Computed values

[r²SCAN+U] nickel hexafluorosilicate [R-3, No. 148]: calculated band gap = 5.24 eV
[r²SCAN] Au4Ge5P3 [P1]: calculated band gap = 0.00 eV
[BEEF-vdW] Er6Pd2Pt [P-62m] (remark: 4f levels left out): calculated band gap = 0.00 eV
[HSE06] K2ZnGeO4 [Pca21]: calculated band gap = 4.82 eV
[r²SCANh] InAgSeS [I2_12_12_1, No. 24]: calculated band gap = 1.25 eV
[r²SCAN+rVV10] Tl2Te [P-3m1]: calculated band gap = 0.22 eV
[DD-RSH-CAM with spin-orbit coupling] Ag2Sr2SeSF2 [P4mm, No. 99]: calculated band gap = 2.86 eV
[HSE06] ordered Cs0.5Rb0.5TlTe2 [I422, No. 97]: calculated band gap = 0.87 eV
[HSE06+D3] ordered Mg0.75Cd0.25Te [P-43m, No. 215]: calculated band gap = 2.90 eV [expt.: Mg0.75Cd0.25Te (alloy, F-43m): band gap = 2.8 eV (film)]
[r²SCAN] LaHfN2 (lanthanum hafnium nitride) [R-3m, No. 166]: calculated band gap = 0.00 eV
[G0W0 with spin-orbit coupling] AlGaBe2SbAsTe2 [R3m, No. 160]: calculated band gap = 1.37 eV
[HSE06] EuZnIn12Se7S7 [R3]: calculated band gap = 1.12 eV
[DD-r²SCANH with spin-orbit coupling] Sb2SiO5 [Cmc2_1, No. 36]: calculated band gap = 5.19 eV
[HSE06] CsSnP [P63mc]: calculated band gap = 1.03 eV
[HSE06] SiTeS [I2_12_12_1, No. 24]: calculated band gap = 1.82 eV
[G0W0 with spin-orbit coupling] ordered ZnIn0.75Ga0.25AsTe [P1, No. 1]: calculated band gap = 1.25 eV
[DD-r²SCANH with spin-orbit coupling] NaLiTe (sodium lithium telluride) [Pnma, No. 62]: calculated band gap = 3.89 eV
[r²SCAN] beta-brass (CuZn) [Pm-3m]: calculated band gap = 0.00 eV [expt.: band gap = 0 eV (metallic, no gap)]
[r²SCAN+rVV10] silicon monoselenide [P2_1/c, No. 14]: calculated band gap = 0.54 eV
[HSE06] Bi2O3 [P21212]: calculated band gap = 3.27 eV [expt.: Bi2O3 (α, monoclinic, P21/c): band gap = 2.85 eV]
[HSE06] Ru4TeSe7 [R3]: calculated band gap = 1.08 eV
[r²SCAN] Th7Sb6F10 [P-6, No. 174]: calculated band gap = 0.17 eV
[HSEsol] In23CuSb8S48 [Pm, No. 6]: calculated band gap = 0.84 eV
[HSE06] Cs2NiC4N4 [I4/mcm, No. 140]: calculated band gap = 2.98 eV
[HSE06] TiO2 [Pbcn]: calculated band gap = 3.70 eV [expt.: TiO2 (anatase, I41/amd): band gap = 3.2 eV (bulk value)]
[DD-r²SCANH with spin-orbit coupling] Zn8In2O11 [Immm]: calculated band gap = 3.02 eV
[DD-RSH-CAM with spin-orbit coupling] In12Tl2Mg5Si5As4P20 [I-42m, No. 121]: calculated band gap = 1.23 eV
[r²SCAN+rVV10] Mg2CaLi2ON2 [R-3m, No. 166]: calculated band gap = 2.71 eV
[DD-RSH-CAM with spin-orbit coupling] ordered Hg0.5Cd0.5BeTe2 [I-4, No. 82]: calculated band gap = 1.99 eV
[HSE06] graţianite (MnBi2S4): calculated band gap = 1.82 eV
[r²SCAN] Ho3ScS6 (holmium scandium sulfide) [Ia-3, No. 206] (remark: 4f levels left out): calculated band gap = 2.48 eV
[DD-RSH-CAM with spin-orbit coupling] In2AlAs3 (indium aluminum arsenide) [Cmc2_1, No. 36]: calculated band gap = 1.29 eV